Q: What does GGA-PBE give for GeSi3 (space group R3m, no. 160) (+2% (0001) biaxial strain)?
A: The lowest ω_opt(Γ) (< 0 if imaginary) is 94.68 cm-1.

Q: What does GGA-PBE give for WTaSi2 (space group P-6m2, no. 187)?
A: The heat of formation is -0.17 eV atom⁻¹.

Task: estimate the SevenNet-l3i5 (machine-learned potential) result for BaPbZr2O6 (space group Pmm2, no. 25).
Answer: lowest ω_opt(Γ) (< 0 if imaginary) 47.95 cm-1

Task: estimate the GGA-PBEsol result for GeSi3O8 (space group C2, no. 5) (under 9 GPa).
Answer: volume 11.0 Å3/atom

Q: What does GGA-PBEsol give for Ba2TaZrO6 (space group P4/mmm, no. 123) (under 7.5 GPa)?
A: The relative change in volume ΔV/V0 is -3.817 %.

Q: What does PBE+U give for BaMnAsBi (space group I-4m2, no. 119) (fixed BaMnSbBi cell)?
A: The magnetic moment per atom is 0.00 μ_B/atom.

Task: estimate the PET-MAD-S 1.6 (machine-learned potential) result for lead zirconate titanate 50/50 (space group R3m, no. 160).
Answer: volume 13.5 Å3/atom

Q: What does GGA-PBE give for GeTaCSn (space group P3m1) (remark: doubtful: it includes the strain energy of another functional's geometry)?
A: The heat of formation is 0.54 eV atom⁻¹.

Q: What does HSE06@PBE give for a 2D form of KBiCl4 (fixed AgBiCl4 cell)?
A: The calculated smallest direct gap is 3.998 eV.

Task: estimate the GGA-PBEsol result for aluminum orthoniobate (space group P-4m2, no. 115).
Answer: calculated smallest direct gap 2.232 eV

Task: estimate the GGA-PBEsol result for cobalt metal (space group Fm-3m, no. 225).
Answer: N(E) within ~0.2 eV of EF 1.145 states/eV per atom, ⟨vF⟩ 3.726 10⁵ m/s, spin polarization near the Fermi level -73.67 %, VRH shear modulus G 118.0 GPa, aggregate Young's modulus Y (VRH) 305.5 GPa and c11 341.1 GPa
Experiment gives it a Young's modulus of 199.7 GPa (β (fcc), 298 K) and a C11 of 225 GPa (298 K). Experiment gives Co (P63/mmc) a shear modulus of 80 GPa (298 K).

Task: estimate the GGA-PBEsol result for MnP-type NiSi (space group Pnma) (+2.4% biaxial strain in the (001) plane).
Answer: cell length a 5.204 Å, lattice constant b 3.456 Å, c-axis length 5.362 Å, crystal density 5.976 g/cm3, mean NN distance 2.282 Å and shortest bond length from Ni to its first coordination sphere 2.282 Å
As measured, NiSi (Pnma) has a = 5.175, b = 3.332, c = 5.609 Å (diffraction, on the paper's own axes). As measured, unstrained NiSi (orthorhombic, Pnma) has a density of 5.92 g/cm³ (theoretical density).

Q: What does GGA-PBEsol give for baddeleyite-type hafnium(IV) oxide (-3% (001) biaxial strain) (remark: doubtful)?
A: The hole effective mass mh* harmonically averaged over directions is 2.068 mₑ and the elastic strain energy is 28.94 meV/atom.

Task: estimate the PBE+U result for KEuCo4P4 (space group Cmmm).
Answer: maximum local spin moment 6.730 μB

Q: What does GGA-PBE give for a 2D form of InGaSe2?
A: The calculated smallest direct gap is 1.469 eV.

Q: What does GGA-PBE give for calcite-type nitrate of soda (-1% (0001) biaxial strain)?
A: The lowest ω_opt(Γ) (< 0 if imaginary) is 68.49 cm-1, the average high-frequency dielectric constant is 2.216, the isotropically averaged refractive index n(λ → ∞) is 1.489 and the extraordinary minus ordinary refractive index is -0.226.
Measurements on unstrained NaNO3 (nitratine, R-3c) find a refractive index of 1.5 (at 589 nm, mean refractive index). Measurements on unstrained NaNO3 (soda-niter, R-3c) find a size of the birefringence of 0.251 (single crystal, at 589 nm).

Q: What does PET-MAD-S 1.6 (machine-learned potential) give for columbium carbide (space group P-6m2, no. 187) (fixed NbN cell)?
A: The lowest ω_opt(Γ) (< 0 if imaginary) is 453.4 cm-1.

Q: What does LDA+U give for Li2FeO3 (space group C2/m, no. 12)?
A: The magnetic moment per atom is 0.67 μ_B/atom.

Task: estimate the GGA-PBEsol result for LiBi (space group P4/mmm, no. 123) (under 2 GPa).
Answer: volume 22.0 Å3/atom

Q: What does GGA-PBEsol give for InAlN2 (space group P3m1, no. 156) (under 20 GPa) (remark: without LO-TO splitting)?
A: The maximum zone-center phonon frequency (no LO-TO splitting) is 815 cm-1.

Q: What does r²SCAN give for K14Ni2O9 (space group P1, no. 1)?
A: The magnetic moment per atom is 0.16 μ_B/atom.

Q: What does GGA-PBE give for Li2Cu2TiS4 (space group I-42m, no. 121)?
A: The volume is 18.4 Å3/atom.

Q: What does r²SCAN give for Mg2CdZn2O5 (space group R3m, no. 160) (-3% uniaxial deformation along [0001])?
A: The volume is 12.5 Å3/atom.

Q: What does PET-OMat-S (machine-learned potential) give for Al4N3As (space group P3m1, no. 156)?
A: The volume is 13.5 Å3/atom.